PBE+SOC gives a (111)-oriented gold surface [Fm-3m] (9.3 Å film) a workfunction of 5.1 eV. In experiments on the (111) surface of Au (Fm-3m), the work function is 5.5 eV ((111) face, two-photon photoemission).
LDA gives a (11-20)-oriented Hg4ZnS5 surface [R3m] (8.3 Å film) (remark: doubtful: it includes the strain energy of another functional's geometry) an E_surf of 0.3 J m-2.
rVV10 predicts that Si incorporated on the Ga sublattice in In3GaSe3S [P3m1] (1 in 4) has a ΔE_sub of 1.5 eV.
HSEsol predicts that a free-standing 2D crystal of Pt2S3Te (remark: doubtful) has an ionization potential of 5.4 eV.
PBE predicts that a neutral Cu vacancy in a sheet of CuBr2 (36-atom cell) (remark: doubtful: the cells may be in different spin or electronic states, so their differences needn't come from the stated change) has an electronic density of states near the Fermi level (within about 0.4 eV) of 0.750 states/eV per atom.
LDA predicts that Ge incorporated on the Al sublattice (next to 9 Al and 3 Cu) in Cu4Al3 [R-3m] (16.7% Ge) has an electronic density of states near the Fermi level (within about 0.4 eV) of 0.319 states/eV per atom.
PBEsol+D3(BJ) gives a free-standing 2D crystal of Ge2CO2 [I-4m2] (2 layers) (remark: doubtful) a directionally averaged hole effective mass (harmonic mean) of 0.548 m0.
PBE predicts that Sb substituting for Cd in MgCdZnO3 [Imm2] (1 in 5) has a length of lattice vector a of 3.381 Å, a cell parameter along the b axis of 3.407 Å, a c of 14.47 Å, a mean distance between the dopant and its 4 nearest neighbours of 2.160 Å and a volumetric strain based on volume per atom of 1.206 %.
PET-OMat-S (machine-learned potential) predicts that ZrNb3C2N2 [P3m1] has a bulk modulus of 268 GPa.
PBE+D4 gives a (100)-oriented CdZn2S2Se surface [Imm2] (6.0 Å film) a calculated electronic band gap of 1.9 eV.
HSE06@PBE predicts that a (001)-oriented rocksalt magnesium selenide surface [Fm-3m] (13.6 Å film) has a calculated minimum direct energy gap of 3.084 eV. When bulk MgSe (zinc blende, F-43m) is measured, the band gap is 4.05 eV (300 K).
LDA gives a neutral interstitial C atom in Nb3Sb [P42/mmc] (under -2.4% of biaxial strain in the (001) plane, 32-atom cell, Nb-rich) a formation energy E_f of 2.5 eV.
PBEsol gives a (311)-oriented face-centered cubic metallic rhodium surface (17.1 Å film) a calculated electronic band gap of 0.0 eV. In the lab, bulk Rh (Fm-3m) shows a band gap of 0 eV (a metal, no gap).
LDA gives a (100)-oriented WGeSi surface [Ibam] (12.0 Å film) a workfunction of 4.6 eV.
r2SCAN gives TiMo3CN3 [P3m1] an electronic density of states near the Fermi level (within about 0.4 eV) of 0.359 states/eV per atom, a spin polarisation in the vicinity of the Fermi level of -8.23 % and a largest local spin magnetic moment μ_spin of 0.394 μ_B.
PBEsol predicts that MnFeNi [P3m1] has an elastic Debye temperature θ_D of 602.0 K.